Computed values

Within HSE06, rocksalt PbTe (+3.6% uniaxial strain along [111]) is found to have a lowest optical phonon at the zone centre (negative if imaginary) of -36.30 cm⁻¹.

VRuPdAu in Pmmm was studied in PBEsol, where its Poisson's ratio (Hill average) equals 0.295, its longitudinal speed of sound in a polycrystal equals 5.407 km/s, its transverse speed of sound in a polycrystal equals 2.914 km/s and its elastic Debye temperature equals 398.9 K.

monoclinic InGaAlSbP4 in Pm, no. 6 was studied in LDA, where its volume equals 22.4 Å³ per atom.

D022 VPt3 in I4/mmm, no. 139 (+1.5% uniaxial strain along [110]) was studied in HSEsol, where its density of states within about 0.2 eV of the Fermi level equals 0.556 states/eV per atom, its spin polarisation near the Fermi level equals 55.26 %, its largest spin moment on one atom equals 1.788 μB, its energy relative to the unstrained cell equals 3.370 meV/atom and its uniaxial stress, positive in tension equals 4.872 GPa. Experiment gives unstrained VPt3 (phase not stated) an ordered moment of 1 μB (for V, 1.7 K, atomically ordered).

Within r2SCAN, cubic Ti3TaN in Pm-3m, no. 221 is found to have a Poisson's ratio (Hill average) of 0.280, a longitudinal speed of sound in a polycrystal of 6.394 km/s, a transverse speed of sound in a polycrystal of 3.537 km/s and an elastic Debye temperature of 481.3 K.

Within PET-OMAD-S (machine-learned potential), InGaAl2N4 in Cm is found to have a volume of 11.9 Å³ per atom.

Within MACE-MPA-0+D3(BJ) (machine-learned potential), hexagonal BaZnOS in P6_3mc, no. 186 is found to have a volume of 21.5 Å³ per atom. Experimentally, BaZnOS (Cmcm) has a volume of 19.47 Å³/atom (240 K, diffraction).

Within HISS+SOC, rock-salt SrO in Fm-3m is found to have a volume of 16.9 Å³ per atom. In experiments on it, the volume is 17.01 Å³/atom (diffraction).

Within r2SCAN, rhombohedral TaWTi2C4 in R3m, no. 160 is found to have a formation energy of -0.71 eV per atom.

tetragonal InBi in P4/nmm, no. 129 (+2.25% shear strain between [100] and [001]) was studied in HSEsol, where its computed band gap equals 0.00 eV.

Within PBEsol, trigonal In4PSb3 in P3m1, no. 156 is found to have a formation energy of -0.06 eV per atom.

Within HSE06, alpha-Mg2C3 is found to have a computed smallest direct gap of 3.547 eV.